Calculations on MnRu2Al5 [I4/mmm] with SCAN+rVV10 yield a net spin moment of 0.23 μ_B/atom.

With r2SCAN meta-GGA, we obtain for the neutral Ca vacancy (V_Ca) (next to 12 Ca) in Ca3La5 [P4/mmm] (32-atom cell) an average nearest-neighbor outward relaxation at the defect site of -0.008 Å and a maximum atomic displacement in the host lattice of 0.054 Å.

With rVV10, we obtain for a 2D slab of WMoS3Se [Pmn21] (2 layers) a cleaving energy of 0.49 J/m2.

Calculations on neutral antisite Y on the Bi sublattice (Y_Bi) in Y4BiAs2Se [P2/m] (32-atom cell, from the pure elements) with r2SCAN+SOC (remark: doubtful: it includes the strain energy of another functional's geometry) yield an E_f of 6.38 eV.

Calculations on Se replacing Te (Se_Te) (next to 1 Sn, 1 Ti and 1 Zr) in Zr2TiSnTe8 [P2/m] (1 in 16) with PET-OMat-S (machine-learned potential) (remark: doubtful: it includes the strain energy of another functional's geometry) yield a substitution energy of -0.52 eV.

Calculations on the RhAl8(0 0 1) surface [I4/mmm] (7.9 Å film) with SevenNet-l3i5 (machine-learned potential) yield a surface energy of 0.70 J/m2.

Calculations on a 2D slab of BiSb3S3Te3 [Pm] (1 layer) with HSE06+D3 (remark: doubtful) yield an electron affinity of 4.22 eV.

With r2SCAN+rVV10+SOC, we obtain for Sb replacing P (Sb_P) in Zn2PN3 [Cmc21] (12.5% Sb) (remark: doubtful: the cell isn't fully relaxed) a theoretical maximum gap around the Fermi energy of 2.549 eV and a theoretical energy of the lowest unoccupied state relative to the highest occupied state of 2.549 eV. Experiment gives undoped Zn2PN3 (Cmc21) a band gap of 3.8 eV (powder, 295 K, diffuse reflectance).

With GGA-PBEsol, we obtain for Ag replacing Fe (Ag_Fe) (next to 4 Fe and 4 Ge) in D03 Fe3Ge (4.17% Ag) a near-Fermi-level density of states (DOS, window half-width ≈ 0.4 eV) of 0.821 states/eV per atom, a spin polarization near the Fermi level of -5.17 %, a total magnetization of the cell of 40.68 μB and a largest single-site spin moment (m_max) of 2.570 μB.

With GGA-PBEsol, we obtain for InAl3PAs3 [Pm] a theoretical maximum gap around the Fermi energy of 1.300 eV and a theoretical energy of the lowest unoccupied state relative to the highest occupied state of 1.300 eV.

Calculations on Cs2Mn3Se4 [Ibam] with r2SCAN meta-GGA (remark: not the ground state) yield a lattice parameter a of 6.286 Å, a unit-cell edge length b of 12.12 Å and a lattice parameter c of 14.67 Å.

With r2SCAN+D3(BJ)-ATM, we obtain for Br replacing O (Br_O) (next to 3 V) in CaV2O5 [P21/m] (1 in 20) a theoretical energy of the lowest unoccupied state relative to the highest occupied state of 0.372 eV.